According to r²SCAN, MgAl2NbO6 (R32) has a V/N of 9.4 Å3/atom.
At the GGA-PBE level, GdNaInHg (P4/nmm) shows a ρ of 7.875 g/cm3, an average nearest-neighbor distance ⟨dNN⟩ of 3.217 Å, an a-axis lattice constant of 5.259 Å, a c of 7.558 Å and an average Gd-site bond length (14 nearest neighbors) of 3.453 Å.
According to PBE+D3(BJ), Ba2PbSnH8 (P4mm) has a V/N of 15.6 Å3/atom.
At the GGA-PBEsol level, GeTiO4 (P-421m) shows a calculated VBM–CBM gap of 1.44 eV.
At the GGA-PBEsol level, TiVO4 (Cmmm) (+1% uniaxial strain along [001]) shows a magnetization M of 0.17 μB/atom.
At the LAK level, Li8PbO6 (octalithium plumbate) (R-3) (at 2.5 GPa) shows a directional harmonic mean hole mass ⟨1/mh*⟩⁻¹ of 1.657 mₑ.
At the PET-OMat-S (machine-learned potential) level, Zn2As2O7 (zinc pyroarsenate) (C2/m) (+2% biaxial strain in the (010) plane) shows a V/N of 12.7 Å3/atom. In experiments on unstrained Zn2As2O7 (C2/c), the volume is 12.13 Å³/atom (240 K, diffraction).
According to LDA, ZrTi2VSi4 (Pmmm) (at 20 GPa) has a DOS within ~0.2 eV of EF of 0.568 states/eV per atom.
According to HSE06@PBE, Ge3Hf3N8 (P-6) (-2% biaxial strain in the (0001) plane) has a calculated VBM–CBM gap of 2.81 eV.
According to GGA-PBE, cubic CsPbCl3 (Pm-3m) (+1.6% biaxial strain in the (001) plane) has a V/N of 38.6 Å3/atom. In experiments on unstrained CsPbCl3 (Pm-3m), the volume is 35.22 Å³/atom (diffraction).
At the PET-OMat-S (machine-learned potential) level, gamma′-Fe4C (Pm-3m) (+3% biaxial strain in the (001) plane) shows a strain energy of 17.69 meV per atom and an average in-plane stress (tensile positive) of 8.383 GPa.
At the GGA-PBEsol level, B2 NiAl (Pm-3m) shows a V/N of 11.7 Å3/atom. Experimentally, it has a volume of 11.96 Å³/atom (diffraction).
According to MACE-MPA-0 (machine-learned potential), FePd (iron palladium) (Pm-3m) (remark: not the ground state) has an energy per atom referenced to the CuPt-type structure of 48.37 meV per atom.
According to r²SCAN, HfZrTi2O8 (C222) (+2% biaxial strain in the (100) plane, other dimensions held) (remark: doubtful) has an electron band mass of 0.90 mₑ.
At the GFN1-xTB (tight binding) level, WZ aluminium arsenide (-1% biaxial strain in the (10-10) plane) shows a strain energy of 1.615 meV per atom and an average in-plane stress (tensile positive) of -1.200 GPa.
At the GGA-PBE level, La2Sn (P63/mmc) shows a bulk elastic modulus of 47 GPa.